CsMn2P2 (I4/mmm), (101) surface, 3.7 Å film
functional: DFT (LDA)
highest spin magnetic moment among all atomic sites: 2.849 Bohr magnetons

CuMnO₂ (P1̄)
functional: LDA+U
highest spin magnetic moment among all atomic sites: 3.744 Bohr magnetons
measured: ordered moment 3.03 μB (triclinic low-temperature crednerite (C-1 setting), for Mn, 4 K, neutron powder diffraction)

MoTaV₂O₈ (Cm)
functional: DFT-PBE
highest spin magnetic moment among all atomic sites: 1.360 Bohr magnetons

BaCuB₂O₅ (C2), point defect Hᵢ⁰, 27-site supercell
functional: DFT-PBE
highest spin magnetic moment among all atomic sites: 0.520 Bohr magnetons